Computed values

compound	symmetry	case	functional	remark	result	measured
Ti9O17	P-1	-	DFT (r2SCAN)	-	cell parameter a 5.515 Å; b 7.127 Å; lattice constant c 14.74 Å; mass density 4.282 g cm⁻³; ⟨dNN⟩ 1.905 Å; shortest O–X distance (X in the first shell) 1.828 Å	a = 5.524 Å (X-ray diffraction, on the paper's own axes)
SnInCu₂Ag₂Sc₂	P4̄m2	-	DFT (PBEsol)	-	average DOS within approximately ±0.2 eV of the Fermi level 0.237 states/eV per atom; shear modulus (VRH average) 34.97 GPa; VRH-averaged elastic modulus E 94.51 GPa; elastic constant C11 175.6 GPa; elastic constant C12 44.83 GPa; elastic constant C13 96.32 GPa	-
Sn₃Pd₇	C2/m	-	PET-OMat-S (machine-learned potential)	-	bulk modulus B0 132 GPa	-
BaIr2Tl5	Immm	at 3 GPa	DFT (r2SCAN)	-	volume 25.0 Å^3/atom	-
CuPd₂Co₂	I4mm	-	DFT (r2SCAN)	-	theoretical energy gap 0.00 eV	-
V4FeIr5	P4/mmm	-	DFT (LDA)	doubtful: it includes the strain energy of another functional's geometry	heat of formation -0.38 eV/atom	-
MnTa₂S₂Se₄	P3m1	magnetic moments reversed on every other (101̄0) plane	hybrid DFT (HSE06)	-	largest atomic spin magnetic moment 3.664 μB	-
Zr₂CuSb₃	P4̄m2	under biaxial strain of +1% in the (001) plane	DFT (PBEsol)	-	average DOS within approximately ±0.2 eV of the Fermi level 0.573 states/eV per atom; strain energy Es 2.021 meV atom⁻¹; direction-averaged in-plane stress σip (positive for tension) 1.639 GPa	-
Mg3ZnSTeSe2	Amm2	-	B1WC	-	theoretical smallest direct gap 1.803 eV	-
LaNa₂SbTe₃S	Pm	-	r2SCAN+D3(BJ)+SOC	-	CBM effective mass 0.28 m_e	-
rhombohedral NbKO₃	-	-	DSH	-	theoretical smallest direct gap 5.976 eV	-
MoRu3Ni2	Amm2	+2% uniaxial strain along [100]	hybrid DFT (HSE06)	doubtful: the k-mesh, or the interpolation on it, may be too coarse	average DOS within approximately ±0.2 eV of the Fermi level 0.711 states/eV per atom	-
Al₄InN₂As₃	R3m	-	PET-OMat-S (machine-learned potential)	without LO-TO splitting	top zone-centre optical mode 672 1/cm	-
Ni₇PtCoFe₃	Pmmm	-	HSE12s	-	average DOS within approximately ±0.4 eV of the Fermi level 0.234 states/eV per atom; spin polarisation of the electronic states near the Fermi level -26.02 %; largest atomic spin magnetic moment 3.551 μB	-
ordered Ga₀.₅Al₀.₅As₀.₇₅Sb₀.₂₅	P3m1	-	rSCAN	-	directional harmonic mean hole mass ⟨1/mh*⟩⁻¹ 0.183 m_e	-
AlIn₃YN₅	R3m	-	DFT (r2SCAN)	-	mass density 5.843 g cm⁻³; ⟨dNN⟩ 2.092 Å; cell parameter a 3.481 Å; lattice constant c 43.08 Å; average Y-site bond length (4 nearest neighbors) 2.211 Å	-